Calculated properties

Experimentally, TiAu (P4/nmm) has a = 3.335, c = 6.028 Å. At the AM05 level, B11 TiAu shows an a-axis length of 3.303 Å and a unit cell dimension c of 6.007 Å. Experiment gives YPd3 (Pm-3m) a = 4.073 Å (diffraction). At the HSEsol level, L12 YPd3 (space group Pm-3m) shows an a-axis length of 4.050 Å. When CdSe (F-43m) is measured, a = 6.05 Å (sphalerite, 298 K). According to revPBE, zinc-blende CdSe (space group F-43m) has an a-axis length of 6.260 Å. Measurements on NbSi2 (P6222) find a = 4.79, c = 6.583 Å (hexagonal, powder, X-ray diffraction). According to r²SCANh, hexagonal NbSi2 has an a-axis length of 4.779 Å and a unit cell dimension c of 6.571 Å. As measured, SbI3 (R-3) has a = 7.485, c = 20.93 Å (trigonal (red), AsI3 type, 298 K, X-ray powder diffraction). According to revPBE+D3, rhombohedral SbI3 (space group R-3) has an a-axis length of 7.323 Å and a unit cell dimension c of 20.288 Å. According to MS2, Sr(OH)2 (space group Pnma) has an a-axis length of 9.831 Å, a lattice parameter b of 3.931 Å and a unit cell dimension c of 6.051 Å. In experiments on Mn3Ir (Pm-3m), a = 3.77 Å. At the r²SCAN+D4 level, L12 Mn3Ir (space group Pm-3m) shows an a-axis length of 3.804 Å. Measurements on VNi3 (I4/mmm) find a = 3.542, c = 7.173 Å (D022). At the PBEsol level, D022 VNi3 shows an a-axis length of 3.482 Å and a unit cell dimension c of 7.110 Å. Experiment gives Mo3Si (Pm-3n) a = 4.888 Å (A15). At the HSE06 level, A15 Mo3Si shows an a-axis length of 4.856 Å. In the lab, CeVO4 (I41/amd) shows a = 7.398, c = 6.498 Å. According to r²SCAN+D3, CeVO4 (space group I41/amd) has an a-axis length of 7.359 Å and a unit cell dimension c of 6.454 Å. Experiment gives LaIn3 (Pm-3m) a = 4.739 Å. According to r²SCAN+D4, LaIn3 (space group Pm-3m) has an a-axis length of 4.748 Å. When SnO (P4/nmm) is measured, a = 3.849, c = 4.894 Å (296 K, diffraction). At the revPBE level, alpha-SnO (space group P4/nmm) shows an a-axis length of 3.899 Å and a unit cell dimension c of 5.391 Å.